First-principles data

Q: What does r²SCAN give for a Rh_Cu center in CuInTe₂ (I-42d) (1 in every 8 substituted) (remark: doubtful: the k-mesh, or the interpolation on it, may be too coarse)?
A: The a-axis length is 6.226 Å and the unit-cell parameter c is 12.55 Å.

Task: estimate the r²SCAN result for an Al_Hg center (site 2 of 2) in HgZn₃SeTe₃ (R3m) (with 16.7% aluminum).
Answer: a-axis length 4.308 Å, unit-cell parameter c 85.42 Å, average bond length at the dopant site (4 nearest neighbors) 2.615 Å and ΔV/V (per-atom volumes) -0.507 %

Q: What does r²SCAN give for CdIn4P4Se (R3m)?
A: The a-axis length is 4.194 Å, the unit-cell parameter c is 51.81 Å, the density ρ is 4.889 g/cc, the average nearest-neighbor distance ⟨dNN⟩ is 2.554 Å and the smallest interatomic separation is 2.512 Å.

As measured, LiAl5O8 (P4332) has a = 7.908 Å (spinel type, ordered).
Task: estimate the r²SCAN result for LiAl₅O₈ (P4₃32).
Answer: a-axis length 7.906 Å

Task: estimate the r²SCAN result for Au substituting for Ni in NiO (Fm-3m) (6.25% Au) (remark: not the ground state).
Answer: a-axis length 4.227 Å, average bond length at the dopant site (6 nearest neighbors) 2.295 Å and ΔV/V (per-atom volumes) 2.741 %

In the lab, CaI2 (P-3m1) shows a = 4.48 Å (CdI2 type) and a density of 3.96 g/cm³ (hexagonal).
Q: What does HSE06+D3 give for CdI2-type CaI₂?
A: The a-axis length is 4.518 Å, the unit-cell parameter c is 7.162 Å, the density ρ is 3.855 g/cc, the average nearest-neighbor distance ⟨dNN⟩ is 3.144 Å and the average layer-to-layer distance is 7.162 Å.

Task: estimate the r²SCAN result for HfZr₆In (P-6m2).
Answer: a-axis length 6.405 Å and unit-cell parameter c 5.157 Å

Task: estimate the r²SCAN result for a S_Se center (site 1 of 2) in YCu₂BiO₂Se₂ (P4mm) (1 in every 8 substituted).
Answer: a-axis length 3.884 Å, unit-cell parameter c 8.838 Å, average bond length at the dopant site (4 nearest neighbors) 2.348 Å and ΔV/V (per-atom volumes) -0.824 %

Q: What does r2SCAN+rVV10 give for HfTaSe₄ (P-1)?
A: The a-axis length is 3.606 Å, the b is 6.273 Å, the unit-cell parameter c is 7.209 Å, the density ρ is 7.931 g/cc, the average nearest-neighbor distance ⟨dNN⟩ is 2.613 Å and the average distance d_avg from Hf to the 6 nearest atoms is 2.651 Å.

Q: What does r²SCAN give for Cr substituting for W in WP2 (Cmc21) (1 in 12)?
A: The a-axis length is 3.166 Å, the b is 11.15 Å, the unit-cell parameter c is 4.978 Å, the average bond length at the dopant site (7 nearest neighbors) is 2.438 Å and the ΔV/V (per-atom volumes) is -0.955 %.

Q: What does r²SCAN give for Hf₃Ti₂C₅ (Immm)?
A: The a-axis length is 3.198 Å, the b is 4.536 Å, the unit-cell parameter c is 15.97 Å, the density ρ is 9.910 g/cc, the average nearest-neighbor distance ⟨dNN⟩ is 2.231 Å and the smallest interatomic separation is 2.193 Å.

Q: What does r²SCAN give for a Hf_Ga center in alpha-AgGaO₂ (with 25% hafnium)?
A: The a-axis length is 3.039 Å, the unit-cell parameter c is 19.37 Å, the average bond length at the dopant site (6 nearest neighbors) is 2.081 Å and the ΔV/V (per-atom volumes) is 7.886 %.

Experimentally, RbSn2Br5 (I4/mcm) has a = 8.433, c = 14.735 Å (tetragonal, (NH4)Pb2Br5 type, 295 K, neutron powder diffraction).
Task: estimate the HSE result for RbSn₂Br₅ (I4/mcm).
Answer: a-axis length 8.514 Å, unit-cell parameter c 15.38 Å, density ρ 4.304 g/cc, average nearest-neighbor distance ⟨dNN⟩ 2.894 Å and average distance d_avg from Rb to the 10 nearest atoms 3.718 Å

Task: estimate the r²SCAN result for LiLuTe₂ (P-3m1).
Answer: a-axis length 4.247 Å and unit-cell parameter c 7.106 Å

Task: estimate the r²SCAN result for substitutional vanadium on the titanium site (site 2 of 3) in Ti₁₀Ge₇ (P-31m) (1 in every 20 substituted).
Answer: a-axis length 7.658 Å, unit-cell parameter c 5.290 Å, average bond length at the dopant site (8 nearest neighbors) 2.674 Å and ΔV/V (per-atom volumes) -0.743 %

Task: estimate the r²SCAN result for HfTi₂CrC₄ (C2/m).
Answer: a-axis length 10.22 Å, b 3.117 Å, unit-cell parameter c 5.320 Å, density ρ 7.437 g/cc, average nearest-neighbor distance ⟨dNN⟩ 2.148 Å and conventional unit cell angle β 99.68 degrees